Simulation summary

* Sc₃RuCoAl₃Ga in P-6, hexagonal: r²SCAN DOS within ~0.4 eV of EF 0.523 states/eV per atom
* LaAgSeSO₈ in P3m1, trigonal: r²SCAN me* 0.63 mₑ
* Pt₇Al in Fm-3m, cubic, ε_[111] = +1%, uniaxial: MACE-MPA-0 (machine-learned potential) strain energy Es 1.164 meV/atom, tension-positive uniaxial stress 2.421 GPa
* C6H14Fe2N4O4Se2 in P-1: LDA+U orientationally averaged effective hole mass (harmonic average) 2.551 mₑ
* Mg₂Hg₂S₃Se in R3m, rhombohedral: PBEsol+D3 me* 0.09 mₑ
* CdNi₄Ga₃ in R-3m, rhombohedral: r²SCAN cell volume per atom 12.7 Å^3/atom
* MoSeTe in Cm, monoclinic: DFT-LDA cell volume per atom 22.3 Å^3/atom
* Y₃PdAg₂ in P4/mmm, tetragonal: WC DOS within ~0.2 eV of EF 0.722 states/eV per atom
* C15 LaNi2 in Fd-3m: GGA-PBEsol density ρ 8.996 g/cm³, average distance from each atom to its closest neighbor 2.705 Å, a 7.233 Å, La-site bond length averaged over the 16 nearest neighbours 3.032 Å [lab value: a = 7.353 Å (diffraction)]
* Cr4InTe8 in F-43m, spins tetrahedral: HSE total magnetic moment per atom 0.00 μB per atom
* Pb₂CdHgSe₄ in P3m1, trigonal: optPBE-vdW (remark: doubtful: it includes the strain energy of another functional's geometry) ΔEf -0.36 eV atom⁻¹
* Ir₂Co₃Rh in Pmm2, orthorhombic: DFT-LDA total magnetic moment per atom 0.76 μB per atom
* LiTiPtGa in F-43m: TPSS cell volume per atom 14.2 Å^3/atom
* Nb8Cu in I4/mmm: SevenNet-0 (machine-learned potential) bulk modulus K 162 GPa
* URh₂Si₂ in I4/mmm, tetragonal, (110) biaxial strain, ε = +1.2%: GGA-PBEsol DOS within ~0.4 eV of EF 1.489 states/eV per atom, largest local spin magnetic moment μ_spin 1.678 μB, strain energy Es 6.239 meV/atom, average in-plane stress (tensile positive) 4.951 GPa [lab value: unstrained URh2Si2 (ThCr2Si2 type, I4/mmm): ordered moment 1.95 μB (for U)]
* TaSi₂C₃ in P3m1, trigonal: DFT-LDA (remark: doubtful: it includes the strain energy of another functional's geometry) ΔEf 0.49 eV atom⁻¹